{"compound": "Pd4Ag", "space_group": "C2/m", "system": "Cu substituting for Pd (next to 4 Ag and 8 Pd), 1 in 28", "method": "DFT-r2SCAN", "lattice constant a [Å]": 4.825, "b [Å]": 13.93, "unit cell dimension c [Å]": 2.775, "⟨d_NN⟩ (dopant site, 12-fold coordination) [Å]": 2.757, "relative variation of the volume per atom [%]": -0.559}
{"compound": "wolframite-type scandium orthoniobate", "space_group": "P2/c", "system": "gallium-for-niobium substitution (Ga_Nb), 1 in every 4 substituted", "method": "DFT-r2SCAN", "lattice constant a [Å]": 4.801, "b [Å]": 5.693, "unit cell dimension c [Å]": 5.119, "⟨d_NN⟩ (dopant site, 6-fold coordination) [Å]": 1.984, "relative variation of the volume per atom [%]": -0.227}
{"compound": "tetragonal Co2Nb3W", "space_group": "P4/mmm", "method": "DFT-r2SCAN", "lattice constant a [Å]": 3.167, "unit cell dimension c [Å]": 9.256, "crystal density [g cm⁻³]": 10.38, "mean nearest-neighbour distance [Å]": 2.711, "avg. distance from Nb to its 8 NNs [Å]": 2.720}
{"compound": "tetragonal Au2CuIn2Sn", "space_group": "P-4m2", "system": "platinum-for-copper substitution (Pt_Cu), 1 in every 4 substituted", "method": "DFT-r2SCAN", "lattice constant a [Å]": 4.555, "unit cell dimension c [Å]": 6.382, "⟨d_NN⟩ (dopant site, 4-fold coordination) [Å]": 2.824, "relative variation of the volume per atom [%]": 0.184}
{"compound": "monoclinic IrNb4Pd3Si4", "space_group": "Pm", "method": "DFT-r2SCAN", "lattice constant a [Å]": 6.449, "b [Å]": 3.773, "unit cell dimension c [Å]": 7.393}
{"compound": "TaBSe", "space_group": "R-3m", "method": "r²SCAN+D3(BJ)", "lattice constant a [Å]": 3.241, "unit cell dimension c [Å]": 29.50, "crystal density [g cm⁻³]": 10.05, "mean nearest-neighbour distance [Å]": 2.288, "mean spacing of neighbouring layers [Å]": 9.833}
{"compound": "orthorhombic InLa3O6", "space_group": "Cmc21", "system": "cadmium-for-indium substitution (Cd_In), 1 in every 4 substituted", "method": "DFT-HSE06", "lattice constant a [Å]": 9.502, "b [Å]": 11.90, "unit cell dimension c [Å]": 5.824, "⟨d_NN⟩ (dopant site, 4-fold coordination) [Å]": 2.194, "relative variation of the volume per atom [%]": 0.703}
{"compound": "triclinic TeTi3", "space_group": "P1", "method": "DFT-r2SCAN", "lattice constant a [Å]": 5.354, "b [Å]": 7.877, "unit cell dimension c [Å]": 7.878}
{"compound": "monoclinic lead(II) selenate", "method": "DFT-HSE06", "lattice constant a [Å]": 7.021, "b [Å]": 7.477, "unit cell dimension c [Å]": 8.803, "measured": "b = 7.407 Å (single crystal, single-crystal X-ray diffraction, on the paper's own axes)"}
{"compound": "WTiC2", "space_group": "P31m", "system": "Ta substituting for Ti (3-fold site), 1 in 9", "method": "DFT-r2SCAN", "lattice constant a [Å]": 5.200, "unit cell dimension c [Å]": 5.779, "⟨d_NN⟩ (dopant site, 3-fold coordination) [Å]": 2.124, "relative variation of the volume per atom [%]": 0.211}
{"compound": "hexagonal GaHf4N2Sn", "space_group": "P-6m2", "method": "DFT-r2SCAN", "lattice constant a [Å]": 3.225, "unit cell dimension c [Å]": 14.20}
{"compound": "monoclinic HgMgTe3Zn", "space_group": "Cm", "method": "DFT-HSE06", "lattice constant a [Å]": 14.97, "b [Å]": 4.516, "unit cell dimension c [Å]": 6.398, "crystal density [g cm⁻³]": 5.715, "mean nearest-neighbour distance [Å]": 2.715, "conventional-cell β [deg]": 115.2}